DFT results

* LiGeSbTe3 (P1): r2SCAN+rVV10 formation energy from the elements -0.35 eV atom⁻¹
* LaBiOTe<sub>2</sub> (P4/nmm, tetragonal): optB86b-vdW formation energy from the elements -1.61 eV atom⁻¹
* PaZrTc<sub>2</sub> (Fm-3m, cubic): r²SCAN formation energy from the elements -0.34 eV atom⁻¹
* Zr<sub>2</sub>TiN<sub>2</sub> (Immm, orthorhombic): r²SCAN formation energy from the elements -1.54 eV atom⁻¹
* Ga<sub>4</sub>BiAs<sub>3</sub> (P-43m, cubic): r2SCAN+rVV10 formation energy from the elements -0.27 eV atom⁻¹
* Ba3RuO6 (P21/c): r2SCAN+rVV10 formation energy from the elements -2.32 eV atom⁻¹
* La6WO12 (R-3): r2SCAN+rVV10 formation energy from the elements -3.56 eV atom⁻¹ [experiment: La6WO12 (phase not stated): formation enthalpy -6412 kJ/mol]
* TaRuP (Pnma, orthorhombic): r²SCAN formation energy from the elements -0.85 eV atom⁻¹
* Ba<sub>24</sub>Sr<sub>7</sub>MnO<sub>32</sub> (R3m, rhombohedral): r²SCAN formation energy from the elements -2.74 eV atom⁻¹
* MgSi<sub>12</sub>O<sub>24</sub> (P1, triclinic), NM calculation: r²SCAN formation energy from the elements -2.87 eV atom⁻¹
* germanium monoarsenide (C2/m, monoclinic): r²SCAN formation energy from the elements -0.06 eV atom⁻¹
* Nd<sub>6</sub>Ge<sub>3</sub>Se<sub>14</sub> (P3, trigonal): r2SCAN+rVV10 formation energy from the elements -1.57 eV atom⁻¹
* epsilon-indium sulphide: r2SCAN+rVV10 formation energy from the elements -0.76 eV atom⁻¹ [experiment: In2S3 (I41/amd): formation enthalpy -356 kJ/mol]
* YHfSn (I4/mmm, tetragonal): GGA-PBEsol formation energy from the elements -0.57 eV atom⁻¹
* Eu<sub>7</sub>GdEr<sub>8</sub>Te<sub>16</sub> (R-3m, rhombohedral): r2SCAN+rVV10 formation energy from the elements -1.71 eV atom⁻¹
* ScGa<sub>24</sub>Al<sub>7</sub>N<sub>32</sub> (P1, triclinic): r2SCANh formation energy from the elements -0.92 eV atom⁻¹
* AlB2-type uranium disilicide: r²SCAN formation energy from the elements -0.43 eV atom⁻¹ [experiment: USi2 (I41/amd): formation enthalpy -131 kJ/mol (direct-reaction calorimetry)]
* Ca<sub>2</sub>OTe (P4/nmm, tetragonal): r2SCAN+rVV10 formation energy from the elements -2.58 eV atom⁻¹
* damiaoite (PtIn<sub>2</sub>): r2SCAN+rVV10 formation energy from the elements -0.59 eV atom⁻¹
* mercuric telluride (P3<sub>2</sub>21, trigonal): HSE06+D3 formation energy from the elements -0.18 eV atom⁻¹ [experiment: HgTe (cubic, F-43m): formation enthalpy -32.2 kJ/mol (298 K)]
* BaTbAgS<sub>3</sub> (C2/m, monoclinic): r2SCAN+rVV10 formation energy from the elements -1.91 eV atom⁻¹
* CaY<sub>3</sub> (P-6m2, hexagonal): r²SCAN formation energy from the elements 0.04 eV atom⁻¹
* Rb2RuO4 (Pnma): r²SCAN formation energy from the elements -1.48 eV atom⁻¹
* Cu3FeS4 (P3m1): r²SCAN formation energy from the elements -0.35 eV atom⁻¹